Calculated properties

With LAK, we obtain for ZnAl2Te4 (I-4) a calculated band gap of 2.24 eV. With HSE06, we obtain for SnSi4 (C2/m, no. 12) a calculated band gap of 0.71 eV. With MN12-SX, we obtain for strontium peroxide (SrO2) (Pna21, no. 33) (fixed CaO2 cell) a calculated band gap of 5.55 eV. With OFR2, we obtain for CoNi2Ga3 (P4/mmm, no. 123) (under 4 GPa) a calculated band gap of 0.00 eV. Calculations on 4H-silver ((0001) in-plane biaxial strain of +2%) with optB88-vdW yield a calculated band gap of 0.00 eV. Experimentally, unstrained Ag (Fm-3m) has a band gap of 0 eV (a metal, no gap). Calculations on magnesium oxide (MgO) (P3m1, no. 156) (shear strain of +1.2% between the [1-100] and [11-20] directions) with AM05 yield a calculated band gap of 3.29 eV. When unstrained MgO (Fm-3m) is measured, the band gap is 7.7 eV (approximate). With r2SCAN+D3(BJ)-ATM, we obtain for RbK2NaBr4 (P2/m, no. 10) a calculated band gap of 4.87 eV. Calculations on Na2Mg2AsBi (P4mm, no. 99) with HSE06 yield a calculated band gap of 0.84 eV. With r2SCAN, we obtain for Cd3InGa8 (P-4m2, no. 115) a calculated band gap of 0.00 eV. Calculations on AgCuIn2S4 (I-4, no. 82) (under 4 GPa) with PBEsol0 yield a calculated band gap of 2.00 eV. Calculations on titanium trialuminide (TiAl3) (P4/mmm, no. 123) with HSE06 yield a calculated band gap of 0.00 eV. In experiments on TiAl3 (phase not stated), the band gap is 0 eV (metallic, no gap). Calculations on Be2Si2P3Sb (C2, no. 5) with HISS+SOC yield a calculated band gap of 1.60 eV. With HISS+SOC, we obtain for VRu2Cd (Fm-3m) (at 10 GPa) a calculated band gap of 0.00 eV. With AK13, we obtain for Na2TlPSe4 (I-42m, no. 121) (under 2 GPa) a calculated band gap of 2.73 eV. With HSE06, we obtain for NiPtAg2O4 (P2/m, no. 10) (+3% axial strain in the [010] direction) a calculated band gap of 1.90 eV. Calculations on orthorhombic PdSn with HSE06 yield a calculated band gap of 0.00 eV. As measured, PdSn (Pnma) has a band gap of 0 eV (B31, a metal, no gap).